formula, space group, case, functional, remark, E_form [eV per atom], experiment
Mo2TaTi, "P4/mmm, No. 123", -, DFT (PBEsol), -, -0.11, -
CaGa2, "I41/amd, No. 141", -, r2SCAN meta-GGA, doubtful: it includes the strain energy of another functional's geometry, -0.54, "CaGa2 (P63/mmc): formation enthalpy -0.402 eV per atom (give or take 0.05, at 298 K, by liquid-gallium solution calorimetry)"
O6ReSr2V, "Fm-3m, No. 225", -, r2SCAN meta-GGA, doubtful: it includes the strain energy of another functional's geometry, -2.66, -
PtTe4V, "P2/m, No. 10", -, r2SCAN+rVV10, doubtful: it includes the strain energy of another functional's geometry, -0.39, -
ordered Sn0.75Si0.25, "R3m, No. 160", -, DFT-LDA, doubtful: it includes the strain energy of another functional's geometry, 0.11, -
HfN7Ti6, "I4/mmm, No. 139", -, LAK, doubtful: it includes the strain energy of another functional's geometry, -1.82, -
MgS6Zn5, "R3, No. 146", -, SevenNet-0 (machine-learned potential), -, -0.90, -
ordered ZnS0.5Se0.25Te0.25, "P1, No. 1", P1 atomic arrangement with 58% mixed pairs, PET-OMat-S (machine-learned potential), -, -0.67, -
AlCu, "Pm-3m, No. 221", -, DFT-LDA, doubtful: it includes the strain energy of another functional's geometry, -0.17, "AlCu (η2, C2/m): formation enthalpy -39.9 kJ/mol"
Nb3O8Ti, "P2/m, No. 10", -, MACE-MPA-0 (machine-learned potential), -, -2.74, -
Al2CdO6Si, "P-3m1, No. 164", -, rSCAN, doubtful: it includes the strain energy of another functional's geometry, -2.47, -
ordered In0.5Ga0.5S, "P4/mmm, No. 123", -, DFT-LDA, -, -0.55, -
AlMg2NbS6, "R3, No. 146", -, DFT (PBE), -, -1.08, -
NiPt2, "Fm-3m, No. 225", -, PET-OMat-S (machine-learned potential), -, 0.22, -
NiSi3Y2, "P-6m2, No. 187", -, DFT (PBEsol), -, -0.77, -
LuCr4Si2, Pnnm, -, DFT (PBE), -, -0.34, -